## TaIr₈ in No. 139
r²SCAN results
E_form: -0.27 eV per atom

## ScIn₂AlGaN₅ in No. 8
r2SCAN+SOC results
E_form: -0.81 eV per atom

## CdPbP₂ in No. 122
HSE results
E_form: 0.06 eV per atom

## La2Zn2CdGa2 in C2/m
HSE results
E_form: -0.53 eV per atom

## Y₂CoAl₄Ge₂ in No. 139
vdW-DF-C09 results
remark: doubtful: it includes the strain energy of another functional's geometry
E_form: -0.71 eV per atom

## Fe₄Pt₃Ni₇ in No. 123
AM05 results
E_form: -0.04 eV per atom

## V₅RhPt₄ in No. 123
HSE results
remark: doubtful: it includes the strain energy of another functional's geometry
E_form: -0.63 eV per atom

## ZrNbTa₂SiGe in No. 44
GAM results
E_form: -0.59 eV per atom

## BaPt₄B₄ in No. 87
mBEEF results
remark: doubtful: it includes the strain energy of another functional's geometry
E_form: -0.42 eV per atom

## Ba₃HfZrO₇ in No. 63
GGA-PBEsol results
E_form: -3.35 eV per atom

## Rb2SbSnH in P21/m
r²SCAN results
E_form: -0.42 eV per atom

## BeCuGaSe₃ in No. 8
PET-OMAD-S+D3(BJ) (machine-learned potential) results
E_form: -0.50 eV per atom

## MgSc3Pd2 in P4/mmm
LDA results
remark: doubtful: it includes the strain energy of another functional's geometry
E_form: -0.59 eV per atom

## Zr5TiZn6 in Cmmm
SevenNet-0 (machine-learned potential) results
remark: doubtful: it relaxed to a cell whose proportions differ from the given one's by over 8%
E_form: -0.24 eV per atom

## MnRe5Cd2Ge4 in Cmmm
optB86b-vdW results
remark: not the ground state; doubtful: it includes the strain energy of another functional's geometry
E_form: 0.37 eV per atom

## Ta₄V₅WC₅ in No. 156
PET-OMAD-S (machine-learned potential) results
E_form: -0.51 eV per atom

## SrRhAs in No. 194
PET-OMat-S (machine-learned potential) results
E_form: -0.80 eV per atom

## Pb3Sn2SeTe4 in I4/mmm
r2SCAN+rVV10 results
remark: doubtful: it includes the strain energy of another functional's geometry
E_form: -0.43 eV per atom

## double perovskite LiLa₂NbO₆
r²SCAN results
E_form: -3.32 eV per atom

## FePt2Ga in I4/mmm
GGA-PBEsol results
E_form: -0.39 eV per atom

## Y2Ag2Te3S in Cm
PET-OMat-S (machine-learned potential) results
E_form: -1.03 eV per atom

## HfTiNi₈ in No. 83
GGA-PBEsol results
E_form: -0.31 eV per atom

## LaRhPdSi₂ in No. 119
SevenNet-l3i5 (machine-learned potential) results
E_form: -0.97 eV per atom

## Ba₂CaMgN₈ in No. 5
LDA results
remark: doubtful: it includes the strain energy of another functional's geometry
E_form: -0.87 eV per atom

## ZrInSb2 in Amm2
r2SCAN+SOC results
E_form: -0.43 eV per atom

## Cd₄ZnS₄Se in No. 160
PET-MAD-S 1.6 (machine-learned potential) results
E_form: -0.84 eV per atom

## Cd₄ZnS₅ in No. 44
PET-OMat-S (machine-learned potential) results
E_form: -0.67 eV per atom

## HfSi₃O₈ in No. 71
r²SCAN results
E_form: -2.99 eV per atom

## TlCuS in No. 129
r2SCAN+SOC results
remark: doubtful: it includes the strain energy of another functional's geometry
E_form: -0.30 eV per atom
experiment: formation enthalpy = -88.31 kJ/mol (298 K, EMF of cells with a Cu+ solid electrolyte)

## ZrRu2Si2 in I4/mmm
MACE-MPA-0 (machine-learned potential) results
E_form: -0.78 eV per atom

## RuPt8 in I4/mmm
r²SCAN results
E_form: 0.02 eV per atom

## Cu2TiF6 in P-31m
WC results
remark: doubtful: it includes the strain energy of another functional's geometry
E_form: -2.28 eV per atom